Calculated properties

HSE06 run on Cd5SeS4 (Cmc21) finished: computed smallest direct band-gap energy Eg,dir = 2.04 eV
HSE06 run on SrCaSn (Pnma) finished: computed smallest direct band-gap energy Eg,dir = 0.65 eV, computed band-gap energy (incl. SOC) = 0.61 eV
HSE06 run on Sc3VO6 (R-3) finished: computed smallest direct band-gap energy Eg,dir = 2.95 eV
HSE06 run on Zn₂CaN₂ (No. 164) finished: computed smallest direct band-gap energy Eg,dir = 1.87 eV, ρ_calc = 5.36 g/cc, formation energy with respect to competing phases = -51 meV/atom [observed: band gap = 1.92 eV (trigonal, isostructural to CaMg2N2, ceramic, 300 K, photoluminescence)]
r2SCAN+rVV10 run on ordered MgSe₀.₈S₀.₂ (No. 166) finished: computed smallest direct band-gap energy Eg,dir = 3.27 eV
HSE06+D3 run on ordered ZnTe₀.₅Se₀.₅ (No. 160) finished: computed smallest direct band-gap energy Eg,dir = 1.58 eV, computed band-gap energy (incl. SOC) = 1.29 eV, ρ_calc = 5.64 g/cc, formation energy with respect to competing phases = 30 meV/atom [observed: ZnTe0.5Se0.5 (alloy, F-43m): band gap = 2.12 eV, band gap = 2.3 eV]
HSE06 run on Sm₂OS₂ (No. 14) (remark: 4f levels left out) finished: computed smallest direct band-gap energy Eg,dir = 3.50 eV, computed band-gap energy (incl. SOC) = 3.34 eV
r2SCANh run on Bi3InSi6O18 (P3) finished: computed smallest direct band-gap energy Eg,dir = 4.09 eV, computed band-gap energy (incl. SOC) = 3.90 eV, ρ_calc = 5.32 g/cc, formation energy with respect to competing phases = 54 meV/atom
HSE06 run on yttrium oxytelluride (No. 139) finished: computed smallest direct band-gap energy Eg,dir = 3.03 eV, computed band-gap energy (incl. SOC) = 1.63 eV
HSE06 run on Y₂Te₄O₁₁ (No. 15) finished: computed smallest direct band-gap energy Eg,dir = 4.73 eV
HSE06 run on magnesium telluride (No. 216) finished: computed smallest direct band-gap energy Eg,dir = 3.33 eV, computed band-gap energy (incl. SOC) = 3.04 eV [observed: band gap = 3.6 eV, band gap = 3.4 eV (zincblende, direct, low temperature)]
r2SCAN+U run on Nb₄Ti₃Ba₂O₁₈ (No. 14) finished: computed smallest direct band-gap energy Eg,dir = 3.40 eV
HSE06 run on ThBaCl₆ (No. 174) finished: computed smallest direct band-gap energy Eg,dir = 5.42 eV
HSE06 run on BeCd₃S₄ (No. 31) finished: computed smallest direct band-gap energy Eg,dir = 2.79 eV, computed band-gap energy (incl. SOC) = 2.78 eV
HSE06 run on 2H-cadmium diiodide (No. 164) finished: computed smallest direct band-gap energy Eg,dir = 3.65 eV [observed: CdI2 (P63mc): smallest direct gap = 3.8 eV (at an unstated temperature, by optical reflectivity, on a single crystal)]
HSE06 run on MgInGaO4 (P4122) finished: computed smallest direct band-gap energy Eg,dir = 3.88 eV, ρ_calc = 5.76 g/cc, formation energy with respect to competing phases = 30 meV/atom
r2SCAN+rVV10 run on defect chalcopyrite CdIn2Se4 (I-4), no spin finished: computed smallest direct band-gap energy Eg,dir = 1.41 eV [observed: CdIn2Se4 (β, I-4): smallest direct gap = 1.49 eV (absorption edge)]
HSE06 run on Zn₄O₃S (No. 121) finished: computed smallest direct band-gap energy Eg,dir = 2.35 eV
HSE06 run on double perovskite BiYBa₂O₆ finished: computed smallest direct band-gap energy Eg,dir = 3.94 eV
HSE06 run on ZnTiN2 (P63/mmc) finished: computed smallest direct band-gap energy Eg,dir = 1.84 eV
HSE06 run on MoCu₆O₈ (No. 200) finished: computed smallest direct band-gap energy Eg,dir = 2.76 eV
HSE06 run on wurtz-kesterite SnZnLi₂S₄ finished: computed smallest direct band-gap energy Eg,dir = 3.38 eV [observed: band gap = 2.87 eV (powder, diffuse reflectance)]
r2SCANh run on RuAsTe (No. 14) finished: computed smallest direct band-gap energy Eg,dir = 1.90 eV, computed band-gap energy (incl. SOC) = 1.61 eV, ρ_calc = 8.54 g/cc [observed: density = 8.58 g/cm³ (arsenopyrite type, 298 K, X-ray density)]
HSE06+D3 run on GaCdSbTe (No. 31) finished: computed smallest direct band-gap energy Eg,dir = 1.25 eV, computed band-gap energy (incl. SOC) = 1.01 eV, ρ_calc = 5.91 g/cc, formation energy with respect to competing phases = 32 meV/atom
HSE06 run on sodium monouranate (No. 55) finished: computed smallest direct band-gap energy Eg,dir = 3.94 eV, computed band-gap energy (incl. SOC) = 3.60 eV, ρ_calc = 5.91 g/cc, formation energy with respect to competing phases = -23 meV/atom [observed: Na2UO4 (phase not stated): density = 5.51 g/cm³]
r2SCAN run on sodium triniobate (No. 11), nonmagnetic calculation finished: computed smallest direct band-gap energy Eg,dir = 3.70 eV
HSE06 run on TlSbCl₄ (No. 14) finished: computed smallest direct band-gap energy Eg,dir = 4.19 eV
HSE06 run on antifluorite Mg2Ge (Fm-3m) finished: computed smallest direct band-gap energy Eg,dir = 1.83 eV, computed band-gap energy (incl. SOC) = 0.43 eV [observed: smallest direct gap = 1.64 eV, band gap = 0.53 eV (300 K, indirect)]
HSE06 run on Sr3In2(PO4)4 (P21/c) finished: computed smallest direct band-gap energy Eg,dir = 5.89 eV, computed band-gap energy (incl. SOC) = 5.89 eV, ρ_calc = 4.21 g/cc, formation energy with respect to competing phases = -11 meV/atom
HSE06 run on Na₂YSnP₃O₁₂ (No. 9) finished: computed smallest direct band-gap energy Eg,dir = 4.63 eV, computed band-gap energy (incl. SOC) = 4.63 eV, ρ_calc = 3.40 g/cc, formation energy with respect to competing phases = 36 meV/atom
HSE06 run on ScBi₃Se₆ (No. 11) finished: computed smallest direct band-gap energy Eg,dir = 1.43 eV
r2SCAN run on InY₇O₁₂ (No. 1), nonmagnetic calculation finished: computed smallest direct band-gap energy Eg,dir = 4.00 eV